Computed values

1. RbKAgSeCl in #129: r2SCAN+rVV10 volume 30 Å3/atom
2. ordered Mg0.25Zn0.75O in #31: HSE volume 12 Å3/atom
3. AlAsO4 in #14: r2SCAN+rVV10 volume 9 Å3/atom [expt.: AlAsO4 (P3121): volume = 13.66 Å³/atom (diffraction)]
4. ScGaO3 in R-3: r²SCAN volume 11 Å3/atom
5. Mo6PtZn3N2 in R32: r²SCAN volume 13 Å3/atom
6. Al7Ge6Si3Te8 in #160: optB86b-vdW volume 28 Å3/atom
7. CsNb8O14 in #12: r²SCAN volume 13 Å3/atom
8. InSn4Bi in #12: r²SCAN volume 28 Å3/atom
9. Ba4La8Fe8O29 in #3: r2SCAN+U volume 13 Å3/atom
10. Ti19Ge4N16 in #166: GGA-PBEsol volume 10 Å3/atom
11. Y2Bi12PtRuO24 in P1: r²SCAN volume 17 Å3/atom
12. KNaSb2F10 in P1: r2SCAN+rVV10 volume 16 Å3/atom
13. Li4Zn2GaSbS8 in #1: r2SCAN+rVV10 volume 21 Å3/atom
14. ordered Hg0.25Cd0.75Te in #121: r2SCAN+rVV10 volume 35 Å3/atom
15. Pt21Bi2As6 in Fm-3m, no spin: r2SCAN+rVV10 volume 17 Å3/atom
16. W7Si14N28F in #174: r²SCAN volume 11 Å3/atom